DFT results

Compound & Space group & System & Theory & Remark & Volume [Å³/atom] & lab value \\
\hline
MgCO3 & P321 & - & MS0 & - & 9.4 & MgCO3 (R-3c): volume = 9.32 Å³/atom (diffraction) \\
AuSnAs & P3m1 & - & DFT-PBEsol & - & 21.4 & - \\
hexagonal AlAuZr & P6₃/mmc, no. 194 & ε_[112̄0] = +3%, uniaxial & HSEsol & - & 18.1 & - \\
tetragonal AlGa₂MgBa & I4̄m2, no. 119 & - & DFT-HSE06 & - & 24.0 & - \\
cubic SnLa₃N & Pm3̄m, no. 221 & - & BEEF-vdW & - & 26.9 & - \\
cubic KCsTe & F4̄3m, no. 216 & - & DFT-HSE06 & - & 53.6 & - \\
monoclinic SnIn₂GeSe₄ & P2/m, no. 10 & - & DFT-HSE06 & - & 24.9 & - \\
hexagonal AuPdBa₂P₂ & P6̄m2, no. 187 & at 4 gigapascals & rev-vdW-DF2 & - & 24.0 & - \\
triclinic Ga₃AlS₆ & P1, no. 1 & - & DFT-r2SCAN & - & 22.0 & - \\
TiW2C2 & Immm & - & r²SCAN+rVV10 & - & 11.6 & - \\
rhombohedral Sn₄SiGe₃ & R3m, no. 160 & - & HSEsol & - & 27.6 & - \\
monoclinic ZnCd₅Se₃STe₂ & Cm, no. 8 & - & CAM-B3LYP & - & 29.5 & - \\
Na2SnCd2Te4 & C2/m & - & r²SCAN+SOC & - & 32.6 & - \\
rhombohedral Lu₂CCl₂ & R3̄m, no. 166 & at 4.5 gigapascals & DFT (LDA) & - & 17.7 & - \\
H4NF & P63mc & at 6 GPa & DFT-r2SCAN & - & 7.9 & H4NF (P63mc) at ambient pressure: volume = 10.17 Å³/atom (diffraction) \\
HfNi5 & Cmmm & +1.5% biaxial strain in the (100) plane & DFT-r2SCAN & - & 12.0 & - \\
tetragonal AuNiTaTi & P4mm, no. 99 & - & DFT-r2SCAN & - & 15.4 & - \\
monoclinic SnPbSeTe & C2/m, no. 12 & - & vdW-DF2 & - & 35.0 & - \\
tetragonal InAg₂Lu & I4/mmm, no. 139 & - & DFT-PBEsol & - & 19.7 & - \\
tetragonal WMoO₆ & P4/n, no. 85 & - & DFT-PBEsol & - & 13.5 & - \\
monoclinic In₂KCsO₂ & Cm, no. 8 & - & DFT-r2SCAN & - & 25.9 & - \\
orthorhombic Mo₃Nb₂Si & Cmmm, no. 65 & - & DFT-r2SCAN & - & 15.8 & - \\
tetragonal RhW₄ & I4/m, no. 87 & - & DFT-HSE06 & - & 15.5 & - \\
AlB3P4 & R3m & - & SevenNet-0 (machine-learned potential) & - & 13.5 & - \\
In5AlGa2N8 & Cm & - & DFT-r2SCAN & - & 13.8 & - \\
tetragonal Ir₂SmGe₂ & I4/mmm, no. 139 & - & TM & doubtful: the cell isn't fully relaxed & 17.8 & - \\
monoclinic Ga₂Au₂Te₃Se & C2, no. 5 & -1.2% equibiaxial strain in (001) & DFT-r2SCAN & - & 28.3 & - \\
tetragonal tungsten semicarbide & I4/mcm, no. 140 & - & HSE12s & - & 11.7 & - \\
cubic Ir₃RuSr₈ & Pm3̄m, no. 221 & - & TM & - & 31.1 & - \\
tetragonal ZnZr₂La & P4/mmm, no. 123 & - & DFT-PBEsol & - & 22.2 & - \\
cubic GaAuYLi & F4̄3m, no. 216 & - & MS-B86bl & - & 18.3 & - \\
Ba3Mg4O7 & Immm & - & DFT-PBEsol & - & 16.2 & - \\